Simulation summary

- ordered Hf0.75Zr0.25Se2, sheet, +2.25% in-plane biaxial strain: WC electron affinity χ 5.1 eV
- ordered ZnS0.5Se0.5 (P3m1, trigonal): revPBE+D3(BJ) cell volume per atom 21 Å3/atom
- Hf2CaPbO6 (Pmm2, orthorhombic): PBEsol conduction-band effective mass 0.69 m_0
- Cu6AlGe (Pmm2): PET-OMAD-S (machine-learned potential) cell volume per atom 12 Å3/atom
- Cu2YPS2 (I4/mmm, tetragonal): rSCAN (remark: doubtful: it includes the strain energy of another functional's geometry) formation energy from the elements -0.7 eV/atom
- Sn3S5Se (P3m1, trigonal), at p = 1.5 GPa: PBE+D3(BJ) unit-cell edge length a 3.677 Å, c-axis length 16.93 Å, volumetric mass density 4.988 g/cm^3, average nearest-neighbor distance ⟨dNN⟩ 2.592 Å, shortest bond length from Sn to its first coordination sphere 2.579 Å, maximum first-shell bond length around tin 2.677 Å
- skutterudite CoAs3 (Im-3, cubic), [001]–[110] shear strain: +4.5%: r2SCAN E_strain 9.655 meV per atom, tangential stress 3.980 GPa
- Ir2Si (P63/mmc, hexagonal): r2SCAN lowest zone-centre optic mode frequency (negative when imaginary) -169.7 1/cm
- InAlSe3 (C2/m): PBE formation energy from the elements -0.6 eV/atom
- Pd3Co3Fe2 (Fmmm, orthorhombic): EAM (force field) G_VRH 56.96 GPa, Young's modulus (Voigt–Reuss–Hill average) 154.3 GPa
- M'-TaGdO4, +3% (001) biaxial strain, out-of-plane dimension fixed: PBEsol net magnetic moment μ 1.2 Bohr magnetons per atom; vs experimental value: unstrained TaGdO4 (C2/c): saturation moment per atom = 1.147 μB (powder, saturating magnetisation at 2 K and 9 T)
- Sc2Ge2O5 (P-3m1, trigonal): LAK computed Eg (direct) 1.286 eV
- In2AlGaP3As (Amm2): AM05 cell volume per atom 23 Å3/atom
- Si2CrMo2N5 (R3m, rhombohedral): PBE (remark: not the ground state; doubtful: it includes the strain energy of another functional's geometry) formation energy from the elements -0.3 eV/atom
- rutile SnO2, +3% (001) biaxial strain, out-of-plane dimension fixed: PBEsol E_strain 23.14 meV per atom, average in-plane normal stress (+ tensile, − compressive) 9.643 GPa
- BaO2 (Pnma), at 1.5 GPa: r2SCAN computed energy gap 4.1 eV
- TaC (F-43m, cubic): PBE near-Fermi-level density of states (DOS, window half-width ≈ 0.2 eV) 0.368 states/eV per atom, avg. Fermi velocity vF 6.793 10⁵ m/s
- TiO2 (P3221, trigonal), (0001)-plane biaxial strain: +0.8%: PBEsol E_strain 0.428 meV per atom, average in-plane normal stress (+ tensile, − compressive) 0.544 GPa
- TaLi7O6 (R3, rhombohedral): PBEsol (remark: doubtful) conduction-band effective mass 2.38 m_0
- SbBN2 (P3m1, trigonal): SevenNet-l3i5 (machine-learned potential) stiffness matrix element C11 175.8 GPa, stiffness matrix element C12 175.6 GPa, stiffness matrix element C13 -5.54 GPa, stiffness matrix element C33 299.6 GPa, stiffness matrix element C44 -14.00 GPa
- TiCoF6 (Fm-3m, cubic): PBEsol (remark: not the ground state; doubtful: the run may have ended in a false, metastable or unconverged electronic or spin state) near-Fermi-level density of states (DOS, window half-width ≈ 0.2 eV) 0.805 states/eV per atom
- VZrN2 (P4/mmm, tetragonal): AM05 (remark: doubtful: it includes the strain energy of another functional's geometry) formation energy from the elements -1.5 eV/atom
- GaIn2Sb3 (P3m1, trigonal): PET-OMAD-S (machine-learned potential) G_VRH 21.73 GPa, Young's modulus (Voigt–Reuss–Hill average) 55.87 GPa, stiffness matrix element C11 75.73 GPa, stiffness matrix element C12 28.42 GPa, stiffness matrix element C13 24.74 GPa, stiffness matrix element C33 83.04 GPa
- Ti (Im-3m), at 6 GPa: r2SCAN near-Fermi-level density of states (DOS, window half-width ≈ 0.2 eV) 2.047 states/eV per atom, avg. Fermi velocity vF 3.212 10⁵ m/s
- YScIn2O6 (P-3m1): MACE-MPA-0 (machine-learned potential) K0 151 GPa
- Zr2HfCN2 (P3m1, trigonal), (11-20)-plane biaxial strain: -1%: LAK computed energy gap 0.0 eV
- Fe3C (Pnma, orthorhombic), (001)-plane biaxial strain: -1.6%: PET-OMat-S (machine-learned potential) E_strain 5.279 meV per atom, average in-plane normal stress (+ tensile, − compressive) -5.524 GPa
- In2CuP (Cmcm): PET-OMat-S (machine-learned potential) formation energy from the elements 0.0 eV/atom
- Zn2MgO3 (P-3m1, trigonal): HSEsol computed energy gap 3.4 eV; vs experimental value: Zn2MgO3 (alloy, P63mc): band gap = 3.99 eV (film, optical transmission)
- MoP (I41md, tetragonal), in the TaP lattice: MACE-MPA-0 (machine-learned potential) lowest zone-centre optic mode frequency (negative when imaginary) 104.1 1/cm
- Al3NAs2 (I-4m2, tetragonal): HSE06@PBE computed Eg (direct) 0.985 eV
- ordered Hf0.25Zr0.5Ti0.25O2 (P2, monoclinic), at p = 1.5 GPa: PBEsol cell volume per atom 13 Å3/atom